1. GaInLu3N5 (space group R3m, rhombohedral): LDA mh* (harmonic average over directions) 0.630 mₑ
2. ordered ZnS0.5Se0.5 (space group Pmn21, orthorhombic), under biaxial strain of +1.6% in the (010) plane: r²SCAN a-axis lattice constant 3.963 Å, lattice parameter b 6.681 Å, unit-cell edge length c 6.505 Å, crystal density 4.662 g/cm³, mean distance to the closest neighbouring atom 2.374 Å, shortest Zn nearest-neighbour distance 2.337 Å
3. Ga2MgAs2 (space group R-3m, rhombohedral): GGA-PBE a-axis lattice constant 3.942 Å, unit-cell edge length c 24.51 Å, crystal density 4.737 g/cm³, mean distance to the closest neighbouring atom 2.581 Å
4. NbHfS4, 2D form, -1.2% uniaxial strain along the shortest lattice vector: GGA-PBEsol work function Φ 5.46 eV
5. AgLi7O4 (space group P-43m, cubic), in the unit cell of NaLi7O4: HSE06@PBE calculated direct band gap 4.250 eV
6. lonsdaleite (C) (space group P63/mmc), at 4 GPa: GGA-PBEsol volume per atom 5.6 Å^3/atom [expt.: C (P63/mmc) at ambient pressure: volume = 5.56 Å³/atom (diffraction)]
7. MoWTi2S8 (space group P3m1, trigonal), applied [1-100]–[11-20] shear of +1.2%: GGA-PBE electronic density of states near the Fermi level (within about 0.4 eV) 0.190 states/eV per atom
8. manganese monotelluride (space group P63/mmc, hexagonal), -2% uniaxial strain parallel to [11-20]: MACE-MPA-0 (machine-learned potential) (remark: not the ground state) ΔE vs. the undeformed cell 1.382 meV per atom, uniaxial stress (tension positive) -0.925 GPa
9. Ge2N2O (space group Cmc21, orthorhombic), under biaxial strain of -0.5% in the (001) plane: PET-MAD-S 1.6 (machine-learned potential) ΔE vs. the undeformed cell 0.375 meV per atom, avg. in-plane stress (+ = tension) -0.907 GPa
10. Sn4CdS5 (space group I4/mmm, tetragonal), under biaxial strain of +1.5% in the (001) plane: GGA-PBEsol a-axis lattice constant 4.097 Å, unit-cell edge length c 28.23 Å, crystal density 5.240 g/cm³, mean distance to the closest neighbouring atom 2.676 Å, shortest Cd nearest-neighbour distance 2.600 Å, first-shell Cd bond distance (max.) 2.897 Å
11. PtLu2Li (space group Fm-3m, cubic), +0.8% uniaxial strain parallel to [001]: LDA calculated electronic band gap 0.00 eV
12. TiSnSi2O8 (space group Pmmm, orthorhombic): mBJ mh* (harmonic average over directions) 2.104 mₑ
13. Sn2Sc2S5, 2D form: GGA-PBEsol (remark: doubtful: the gap is so narrow that the bands may be crossed or inverted) calculated direct band gap 0.732 eV
14. Ni5Pt3CoFe3 (space group Pmm2, orthorhombic): EAM (force field) volume per atom 11.7 Å^3/atom
15. Al2YLaO6 (space group Pm, monoclinic): GGA-PBEsol (remark: doubtful) mh* (harmonic average over directions) 1.808 mₑ
16. GeBiInS4, 2D form: GGA-PBE (remark: doubtful) E_vac − E_VBM 6.06 eV
17. B3 magnesium selenide: GGA-PBEsol bulk modulus B 48 GPa [expt.: MgSe (Fm-3m): bulk modulus = 62.8 GPa (powder, energy-dispersive X-ray diffraction under pressure)]
18. InGaSeTe (space group Fmmm): GGA-PBE volume per atom 29.2 Å^3/atom
19. trigonal caesium antimony bromide, +1% uniaxial strain parallel to [1-100]: GGA-PBE calculated direct band gap 2.013 eV [expt.: unstrained Cs3Sb2Br9 (P-3m1): optical gap = 2.66 eV (powder, exciton absorption peak)]
20. NKN (space group R3m, rhombohedral): GGA-PBEsol (remark: doubtful: it includes the strain energy of another functional's geometry) enthalpy of formation -2.58 eV per atom
21. ordered PbSe0.5Te0.5 (space group R-3m, rhombohedral), under biaxial strain of +1% in the (0001) plane: GGA-PBEsol volume per atom 31.1 Å^3/atom
22. ordered Hf0.25Zr0.75O2 (space group P-4m2, tetragonal): HSE06@PBE calculated direct band gap 6.144 eV
23. Ta2LiCsO6 (space group Pmm2, orthorhombic): GGA-PBEsol volume per atom 17.8 Å^3/atom
24. ZnMgSiO4 (space group C2/m, monoclinic), -2% uniaxial strain parallel to [010]: rigid-ion Morse (force field) volume per atom 10.5 Å^3/atom